indium copper gallium telluride InCuGa2Te4 (I-42m); PBEsol; V/N: 30.6 Å³/atom
gold copper aluminum telluride Au2CuAlTe4 (C2); r2SCAN; V/N: 28.6 Å³/atom
cobalt aluminum silicide Co4Al3Si (P4/mmm); optPBE-vdW; V/N: 11.5 Å³/atom
lutetium silver molybdenum oxide LuAgMo2O8 (P-3m1); HSE06; V/N: 16.9 Å³/atom
intermetallic PdAuAg2In6 (P2); PBEsol; V/N: 21.7 Å³/atom
calcium tantalum cobalt silicide Ca2TaCo4Si3 (P-4m2); r2SCAN; V/N: 15.3 Å³/atom
β-MoSi2 (P6222), -1% uniaxial strain along [11-20]; PBEsol; V/N: 13.2 Å³/atom; vs experimental value: unstrained MoSi2 (I4/mmm): volume = 13.42 Å³/atom (diffraction)
intermetallic Ca2PdAu3In2 (P3m1); PBEsol; V/N: 21.1 Å³/atom
intermetallic W3Co3Al2 (R32); N12; V/N: 13.3 Å³/atom
1T-TiTe2 (P-3m1), -3% biaxial strain parallel to (11-20); HSE06+D3(BJ); V/N: 23.3 Å³/atom; vs experimental value: unstrained TiTe2 (P-3m1): volume = 26.76 Å³/atom (diffraction)
potassium sodium lanthanum fluoride K2NaLaF6 (I4/m), -1.5% biaxial strain parallel to (001); HSE06; V/N: 17.8 Å³/atom
InAl4P4As (I-4); HSE06; V/N: 21.8 Å³/atom
CoNi5 (C2/m); MACE-MPA-0 (machine-learned potential); V/N: 10.9 Å³/atom
barium silicide BaSi2 (P6/mmm); r2SCAN; V/N: 25.0 Å³/atom; vs experimental value: volume = 26.87 Å³/atom (diffraction)
K2CuC2O6 (Fdd2), at 9 gigapascals; r2SCAN+D3(BJ); V/N: 11.5 Å³/atom; vs experimental value: K2CuC2O6 (Fdd2) at ambient pressure: volume = 14.11 Å³/atom (diffraction)
intermetallic FeNiAl2 (P4/mmm); HSE06; V/N: 11.5 Å³/atom
vanadium hafnium sulfide VHfS4 (I-4), spin-polarized, FM; PBEsol; V/N: 24.2 Å³/atom
NaHCl2 (Pnnm), under uniaxial strain of +4.5% in the [010] direction; HSE06; V/N: 21.9 Å³/atom
Al6AsN5 (Cm); PET-MAD-S 1.6 (machine-learned potential); V/N: 12.1 Å³/atom
HfWCSi (R3m); r2SCAN; V/N: 14.2 Å³/atom
Cd2Zn4SeTe5 (P3m1); Stillinger-Weber (force field); V/N: 29.1 Å³/atom
intermetallic Pt6GaSn (Fm-3m); PBEsol; V/N: 15.4 Å³/atom
Cu2HgSiSe4 (I-42m); PBEsol; V/N: 22.0 Å³/atom
niobium tin platinum sulfide NbSnPtS6 (R3); BEEF-vdW; V/N: 23.8 Å³/atom
TlPdF3 (Pm-3m); HSE06; V/N: 15.9 Å³/atom
MgPt2Si2 (Cmcm); MACE-MPA-0 (machine-learned potential); V/N: 16.8 Å³/atom
Nb3TiC2Sn2 (P3m1); LDA; V/N: 15.1 Å³/atom
Ti4CrN4 (I4/m); CHGNet 0.3.0 (machine-learned potential); V/N: 10.3 Å³/atom
C6Al2Cl10N2S4 (P-1), at 0.5 gigapascals; r2SCAN+D4; V/N: 21.2 Å³/atom; vs experimental value: C6Al2Cl10N2S4 (P-1) at ambient pressure: volume = 22.63 Å³/atom (293 K, diffraction)
titanium molybdenum nitride TiMoN (I4_1md), under uniaxial strain of -1% in the [110] direction; PBEsol; V/N: 11.8 Å³/atom
Sr4Ti3O10 (I4/mmm), at 12 GPa; PET-MAD-S 1.6 (machine-learned potential); V/N: 11.8 Å³/atom
beryllium copper gallium selenide BeCuGaSe3 (Cc), +0.5% biaxial strain parallel to (001); HSE06; V/N: 20.4 Å³/atom